Simulation summary

According to PBE, wurtzite AlAs (P63mc) (+2% biaxial strain in the (0001) plane) has a lowest zone-center optical phonon frequency (negative if imaginary) of 71.34 cm-1.
At the PBEsol level, WVO4 (I-4m2) (at 5 GPa) shows a DOS near E_F (about ±0.2 eV) of 0.321 states/eV per atom.
At the PBEsol level, Ge9Si (I-4m2) (+3.6% shear strain between [001] and [100]) shows an avg. NN distance r_NN of 2.424 Å, a shortest Ge–X distance (X in the first shell) of 2.397 Å and a largest Ge–ligand distance in the first coordination shell of 2.473 Å.
At the SevenNet-l3i5 (machine-learned potential) level, RbB3C5 (Amm2) shows a bulk elastic modulus of 85 GPa.
At the PBEsol level, tetragonal Sr₂NiMoO₆ shows a theoretical energy band gap of 0.5 eV. Measurements on Sr2NiMoO6 (I4/m) find a band gap of 2.1 eV (nanostructure, optical absorption).
At the MACE-MPA-0 (machine-learned potential) level, Li₃NbS₄ (P-43m) shows a polycrystalline longitudinal sound velocity of 3.958 km/s, a S-wave velocity of the polycrystalline material of 2.270 km/s and a θ_D from elastic constants of 244.2 K.
At the PBE+D3(BJ) level, Janus SnSSe (remark: doubtful) shows a direction-averaged optical dielectric constant of 10.23 and a polarization-averaged long-wavelength refractive index of 3.199.
At the r2SCAN level, YSc₂N₃ (C2/m) (+1.5% biaxial strain in the (001) plane) shows an average volume per atom of 13 Å^3/atom.